Calculated properties

With MS-PBEl, we obtain for tetragonal perovskite barium titanate a cell volume per atom of 13.1 Å³ per atom. Measurements on it find a volume of 12.86 Å³/atom (diffraction).

Calculations on AgCu2 [Cmcm] with MACE-MPA-0 (machine-learned potential) yield a cell volume per atom of 14.2 Å³ per atom.

With hybrid DFT (HSE06), we obtain for a sheet of PbAt2 (two layers, parallel, At over a deeper At) a theoretical lowest direct band-gap energy E_dir of 2.541 eV.

Calculations on Y2Co3RuSi2Ge2 [Pm] (2 + 2 superlattice) with PET-OMat-S (machine-learned potential) yield an E_form of -0.72 eV per atom.